Compound, Space group, Theory, Remark, Energy of formation [eV per atom], lab value
AgCu2Ga, No. 123, GGA-PBEsol, -, -0.03, -
WVS2Te2, No. 156, rVV10, doubtful: it includes the strain energy of another functional's geometry, -0.45, -
dyscrasite (Ag3Sb), No. 25, r2SCAN meta-GGA, -, 0.11, "formation enthalpy = -0.5199 kJ/mol (powder, EMF)"
Al4AsPN2, No. 111, GGA-PBEsol, -, -0.68, -
RuCo2TiSi8, P4/mmm, SevenNet-l3i5 (machine-learned potential), -, -0.39, -
Na4SSe, Amm2, r²SCAN+D3(BJ), -, -1.23, -
InAlGa2O6, No. 8, GGA-PBEsol, -, -2.05, -
ZrSiO4, No. 65, LAK, doubtful: it includes the strain energy of another functional's geometry, -3.09, "ZrSiO4 (phase not stated): formation enthalpy = -2034.7 kJ/mol, or -3.5147 eV/atom (298 K)"
BeSiN2, No. 187, GGA-PBE, doubtful: it includes the strain energy of another functional's geometry, -0.14, -
HfB12, No. 225, GGA-PBE, doubtful: it includes the strain energy of another functional's geometry, -0.19, -
RuCo4Si10, No. 71, DFT-LDA, doubtful: it includes the strain energy of another functional's geometry, -0.53, -
Y4Sb2O, I4/mmm, MACE-MPA-0 (machine-learned potential), -, -1.49, -
WMoN2, No. 25, GGA-PBE, -, -0.20, -
Pt5SnPb, No. 123, GGA-PBE, -, -0.19, -
Hf2SnNbO8, No. 38, revTPSS, doubtful: it includes the strain energy of another functional's geometry, -2.75, -
LiMnPO4, No. 82, GGA-PBE, -, -2.14, -